A15 Nb₃Ir, vanadium-on-Ir substitution, 1 in 8 by r2SCAN => length of lattice vector a 5.149 Å, average distance from the dopant site to its 12 nearest neighbors 2.862 Å, relative variation of the volume per atom -0.053 %
NaScPb₂O₆ (space group R3, #146), Bi-on-Pb substitution (site 1 of 2), 1 in 6 by r2SCAN => length of lattice vector a 5.598 Å, unit-cell parameter c 14.86 Å, average distance from the dopant site to its 6 nearest neighbors 2.192 Å, relative variation of the volume per atom 1.171 %
Co3CuN (space group Pm-3m) by PBEsol => length of lattice vector a 3.680 Å
HfAu₆In (space group C2/m, #12) by r2SCAN => length of lattice vector a 9.283 Å, b-axis length 4.186 Å, unit-cell parameter c 8.310 Å
Li4MoO5 (space group P-1), Se substituting for O (site 1 of 5), 1 in 20 by HSE06 => length of lattice vector a 5.278 Å, b-axis length 5.381 Å, unit-cell parameter c 7.659 Å, average distance from the dopant site to its 6 nearest neighbors 2.406 Å, relative variation of the volume per atom 9.686 %
PoSbI (space group C2/m, #12), Se-on-I substitution, 1 in 12 by r2SCAN+D3(BJ) => length of lattice vector a 13.91 Å, b-axis length 4.329 Å, unit-cell parameter c 9.392 Å, average distance from the dopant site to its 2 nearest neighbors 2.677 Å, relative variation of the volume per atom -1.107 %
Na2Te2O7 (space group Imma), Zn substituting for Na (site 1 of 2), 1 in 8 by r2SCAN => length of lattice vector a 7.278 Å, b-axis length 10.26 Å, unit-cell parameter c 7.303 Å, average distance from the dopant site to its 8 nearest neighbors 2.422 Å, relative variation of the volume per atom -0.388 %
La2RhSi3 (space group P6/mmm) by r2SCAN => length of lattice vector a 8.293 Å, unit-cell parameter c 4.371 Å
SnGe5SeTe5 (space group P1), Au substituting for Ge (site 4 of 5), 1 in 10 by PBEsol => length of lattice vector a 4.126 Å, b-axis length 7.200 Å, unit-cell parameter c 11.20 Å, average distance from the dopant site to its 6 nearest neighbors 2.949 Å, relative variation of the volume per atom -2.587 %
Ga3BNP3 (space group Amm2) by r2SCAN => length of lattice vector a 3.500 Å, b-axis length 7.100 Å, unit-cell parameter c 10.07 Å
A15 triniobium germanide, vanadium-on-Nb substitution, 1 in 24 by r2SCAN => length of lattice vector a 5.132 Å, average distance from the dopant site to its 14 nearest neighbors 2.953 Å, relative variation of the volume per atom -0.829 %
Ag₂GeS₃ (space group Cc, #9), Cd-on-Ag substitution (site 1 of 2), 1 in 12 by PBEsol => length of lattice vector a 6.700 Å, b-axis length 12.02 Å, unit-cell parameter c 6.824 Å, average distance from the dopant site to its 4 nearest neighbors 2.531 Å, relative variation of the volume per atom 1.424 %
Sr₂Pd₄PAs₃ (space group P4̄m2, #115), Si-on-As substitution (5-fold site), 1 in 12 by r2SCAN => length of lattice vector a 4.422 Å, unit-cell parameter c 9.975 Å, average distance from the dopant site to its 5 nearest neighbors 2.418 Å, relative variation of the volume per atom -0.297 %
Mg₆RhAg₂ (space group P3̄m1, #164) by r2SCAN => length of lattice vector a 4.667 Å, unit-cell parameter c 8.748 Å
Ba2YSnO6 (space group Fm-3m), C substituting for O, 16.7% C by PBEsol => length of lattice vector a 8.614 Å, average distance from the dopant site to its 2 nearest neighbors 2.335 Å, relative variation of the volume per atom 4.030 %
TiRh₂Fe (space group C2/m, #12) by PBEsol => length of lattice vector a 5.429 Å, b-axis length 5.432 Å, unit-cell parameter c 3.583 Å, volumetric mass density 9.729 g/cc, nearest-neighbor distance averaged over all atoms 2.626 Å, avg. distance from Fe to its 12 NNs 2.656 Å
ordered Hf₀.₂₅Ti₀.₇₅O₂ (space group Cm, #8), Ta-on-Ti substitution (site 2 of 3), 1 in 9 by r2SCAN => length of lattice vector a 10.56 Å, b-axis length 3.863 Å, unit-cell parameter c 7.698 Å, average distance from the dopant site to its 6 nearest neighbors 1.988 Å, relative variation of the volume per atom 1.098 %
Mo₅RuAl₂ (space group P4̄m2, #115), Cd-on-Al substitution, 1 in 8 by r2SCAN => length of lattice vector a 4.928 Å, unit-cell parameter c 4.956 Å, average distance from the dopant site to its 12 nearest neighbors 2.808 Å, relative variation of the volume per atom 0.911 %
MgMn2Cl6 (space group C2/m) by r2SCAN+rVV10 (remark: not the ground state) => length of lattice vector a 15.71 Å, b-axis length 3.653 Å, unit-cell parameter c 7.197 Å
A15 elemental chromium, substitutional Al atom (12-fold site), 1 in 32 by r2SCAN => length of lattice vector a 4.517 Å, average distance from the dopant site to its 12 nearest neighbors 2.550 Å, relative variation of the volume per atom 0.549 %
BaPtGa₂ (space group R3̄m, #166) by r2SCAN => length of lattice vector a 4.300 Å, unit-cell parameter c 18.10 Å
PtBi₂Se (space group R3̄m, #166) by r2SCAN => length of lattice vector a 4.011 Å, unit-cell parameter c 21.84 Å
Cu₂CdSnTe₄ (space group I4̄2m, #121), Bi-on-Cd substitution, 1 in 4 by r2SCAN => length of lattice vector a 6.301 Å, average distance from the dopant site to its 4 nearest neighbors 3.041 Å
chalcopyrite silver gallium ditelluride, Au-on-Ag substitution, 1 in 8 by r2SCAN => length of lattice vector a 6.353 Å, unit-cell parameter c 12.14 Å, average distance from the dopant site to its 4 nearest neighbors 2.751 Å, relative variation of the volume per atom -0.279 %
Ag₂CuSnSe₄ (space group I4̄2m, #121) by r2SCAN => length of lattice vector a 5.705 Å, unit-cell parameter c 12.48 Å
Fe₇B₃ (space group P6₃mc, #186) by r2SCAN => length of lattice vector a 7.191 Å, unit-cell parameter c 4.273 Å
Y₂Fe₂Ga (space group P2/m, #10) by r2SCAN => length of lattice vector a 3.663 Å, b-axis length 4.119 Å, unit-cell parameter c 6.646 Å, volumetric mass density 6.199 g/cc, nearest-neighbor distance averaged over all atoms 2.528 Å, avg. distance from Ga to its 2 NNs 2.677 Å
hexagonal magnesium diboride, Nb-on-Mg substitution, 12.5% Nb by r2SCAN => length of lattice vector a 3.068 Å, unit-cell parameter c 3.482 Å, average distance from the dopant site to its 12 nearest neighbors 2.469 Å, relative variation of the volume per atom -0.815 %
rinneite K₃NaFeCl₆ by r2SCAN => length of lattice vector a 12.02 Å, unit-cell parameter c 13.71 Å; vs expt.: a = 12.033, c = 13.863 Å (293 K, diffraction)
AcHO2 (space group P21) by HSE06 => length of lattice vector a 4.484 Å, b-axis length 4.089 Å, unit-cell parameter c 6.647 Å, volumetric mass density 7.346 g/cc, nearest-neighbor distance averaged over all atoms 1.721 Å, conventional unit cell angle β 105.3 deg
ScGe₃ (space group Cmcm, #63) by r2SCAN => length of lattice vector a 3.877 Å, b-axis length 19.92 Å, unit-cell parameter c 3.829 Å
TaW2Mo (space group Fm-3m) by r2SCAN => length of lattice vector a 6.382 Å